Calculated properties

polydymite (trinickel tetrasulfide); r2SCAN (remark: without LO-TO splitting); maximum zone-center phonon frequency (no LO-TO splitting): 407 cm⁻¹; vs expt.: highest zone-centre phonon = 375 cm⁻¹ (Raman)
CuGa5Te8 [C2]; r2SCAN+rVV10 and r2SCAN; strongest infrared line wavenumber: 172 cm⁻¹; integrated intensity of the strongest infrared absorption band: 284 km/mol; total infrared absorption intensity: 2004 km/mol; highest polar LO phonon frequency: 234 cm⁻¹
AuSeO3 [P-1], n-type conduction; r2SCAN with spin–orbit coupling (remark: The undoped crystal's own electrons and holes change the coefficient by 10 μV/K or more up to 10¹⁸ per cm³ at 900 K, and the second set's often at heavier doping and lower temperature too. Those values hang on the gap, and on giving electrons and holes the same relaxation time. r2SCAN usually makes a gap too narrow. HSE06 gives these bands a gap of 2.17 eV); thermopower at 600 K for a doping level of 1e+18 cm⁻³: -762 uV/K; thermopower at 600 K for a doping level of 1e+19 cm⁻³: -564 uV/K; thermopower at 600 K for a doping level of 1e+20 cm⁻³: -366 uV/K; thermopower at 600 K for a doping level of 1e+21 cm⁻³: -175 uV/K
Ba2LaNbO6 [C2/m], O 1s core level; HSE06; core-electron binding energy (CEBE) measured from the VB top: 525.96 eV
HfTi2S6 [P-31m]; r2SCAN+rVV10; phonon contribution to the Helmholtz free energy (T = 50 K): 42 meV/atom; phonon contribution to the Helmholtz free energy (T = 100 K): 39 meV/atom; phonon contribution to the Helmholtz free energy (T = 200 K): 25 meV/atom; phonon contribution to the Helmholtz free energy (T = 298 K): 1 meV/atom; phonon contribution to the Helmholtz free energy (T = 600 K): -113 meV/atom; phonon contribution to the Helmholtz free energy (T = 1000 K): -322 meV/atom
Ag2AlSbS4 [P1]; r2SCAN (remark: signs depend on the cell's orientation); d13 coefficient for second-harmonic generation: 6.92 pm/V; d23 coefficient for second-harmonic generation: -6.10 pm/V; d33 coefficient for second-harmonic generation: -3.29 pm/V; d31 coefficient for second-harmonic generation: -3.28 pm/V
Li2UBr6 [P-31c]; r2SCAN+rVV10 and PBEsol+U; optical permittivity ε_opt: 3.71; ionic part of the relative permittivity: 3.63; index of refraction: 1.93; birefringence δ: 0.119; normal-incidence reflectance below the band gap: 0.100; clamped-ion polarisability: 29.0 Å³ per formula unit
SrCu4Sn2 [I4/mcm]; r2SCAN; percent a-axis strain at 1% volumetric strain: 0.37; Δc/c (%) per 1% ΔV/V: 0.25
AsTeSe [C2/m], n-type conduction; HSE06 with spin–orbit coupling; thermopower at 900 K for a doping level of 1e+18 cm⁻³: -9 uV/K; thermopower at 900 K for a doping level of 1e+19 cm⁻³: -368 uV/K; thermopower at 900 K for a doping level of 1e+20 cm⁻³: -275 uV/K; thermopower at 900 K for a doping level of 1e+21 cm⁻³: -125 uV/K
calcia [Pm-3m]; HSE06; optical permittivity ε_opt: 3.85; index of refraction: 1.96; birefringence δ: 0.000; normal-incidence reflectance below the band gap: 0.106; clamped-ion polarisability: 2.85 Å³ per formula unit; vs expt.: CaO (Fm-3m): electronic permittivity = 3.28 (square of refractive index, labelled sodium D line); CaO (lime, rock-salt, Fm-3m): refractive index = 1.846 (at 530 nm)
CaAgP [Pnma]; r2SCAN (remark: without LO-TO splitting); maximum zone-center phonon frequency (no LO-TO splitting): 269 cm⁻¹
Bi(SO4)F [Pnma]; r2SCAN (remark: has imaginary modes); frequency of the most unstable phonon mode: -33 cm⁻¹; max. phonon frequency: 1250 cm⁻¹; highest zone-centre LO frequency: 1250 cm⁻¹
O3-NaCrO2 [R-3m]; r2SCAN+U and HSE06; highest polar LO phonon frequency: 688 cm⁻¹
LaAl3O6 [C2/c], holes; HSE06 with spin–orbit coupling; thermopower at 300 K for a doping level of 1e+18 cm⁻³: 636 uV/K; thermopower at 300 K for a doping level of 1e+19 cm⁻³: 438 uV/K; thermopower at 300 K for a doping level of 1e+20 cm⁻³: 248 uV/K; thermopower at 300 K for a doping level of 1e+21 cm⁻³: 91 uV/K
Y3GaO6 [Cmc21], Ga 2p core level, reference: gallium, in space group 64; r2SCAN; core-electron binding energy (CEBE) measured from the VB top: 1115.23 eV; XPS chemical shift: -1.17 eV; initial-state contribution to the binding energy shift: -3.21 eV; final-state contribution to the CLS: 2.04 eV
Rh3Te2 [Cmcm]; r2SCAN; dω/dP of the highest-frequency phonon: 3.3 cm-1/GPa; mode Grüneisen parameter of the highest-frequency phonon: 2.45; minimum mode Grüneisen parameter γ_min (ω ≥ 50 cm-1): 1.7; incompressibility: 159 GPa
Cu3AsSeS3 [Cm]; r2SCAN; percent a-axis strain at 1% volumetric strain: 0.33; per cent change in b-axis length for a unit-cell volume change of 1 per cent: 0.35; Δc/c (%) per 1% ΔV/V: 0.33
marcasite-type cobalt ditelluride; r2SCAN; N(EF) with SOC: 0.26 per eV per atom
BaZrWO6 [P-31c]; r2SCAN (remark: without LO-TO splitting); maximum zone-center phonon frequency (no LO-TO splitting): 789 cm⁻¹
ReP3 [Pnma], electrons; r2SCAN with spin–orbit coupling (remark: The undoped crystal's own electrons and holes change the coefficient by 10 μV/K or more up to 10¹⁹ per cm³ at 300 K, up to 10²⁰ at 600 K and up to 10²⁰ at 900 K, and the second set's often at heavier doping and lower temperature too. Those values hang on the gap, and on giving electrons and holes the same relaxation time. r2SCAN usually makes a gap too narrow. HSE06 gives these bands a gap of 0.39 eV); thermopower at 600 K for a doping level of 1e+18 cm⁻³: -43 uV/K; thermopower at 600 K for a doping level of 1e+19 cm⁻³: -103 uV/K; thermopower at 600 K for a doping level of 1e+20 cm⁻³: -270 uV/K; thermopower at 600 K for a doping level of 1e+21 cm⁻³: -146 uV/K
Al3AsTe3 [Cm], hole transport; HSE06 with spin–orbit coupling; thermopower at 300 K for a doping level of 1e+18 cm⁻³: 545 uV/K; thermopower at 300 K for a doping level of 1e+19 cm⁻³: 349 uV/K; thermopower at 300 K for a doping level of 1e+20 cm⁻³: 163 uV/K; thermopower at 300 K for a doping level of 1e+21 cm⁻³: 29 uV/K
NiMnO2(OH) [Cmc21], temp. 600 K; r2SCAN+U; percentage ratio of third-order to harmonic forces under classical thermal sampling: 24; percent 4-phonon contribution to τ⁻¹ of heat-carrying phonons: 10; percent of lattice heat conduction due to interband phonon tunneling: 5
Y2RhSi2 [C2/m]; r2SCAN; rms vibrational amplitude of yttrium along a single axis at T = 0 K: 0.038 Å; rms vibrational amplitude of rhodium along a single axis at T = 0 K: 0.035 Å; rms vibrational amplitude of silicon along a single axis at T = 0 K: 0.049 Å
ordered ZnSe0.5S0.5 [R3m], n-type conduction; r2SCAN with spin–orbit coupling; (S²σ/τ)_max at T = 300 K: 1.6 ×10¹⁰ W/(m K² s); (S²σ/τ)_max at T = 600 K: 4.5 ×10¹⁰ W/(m K² s); (S²σ/τ)_max at T = 900 K: 8.0 ×10¹⁰ W/(m K² s)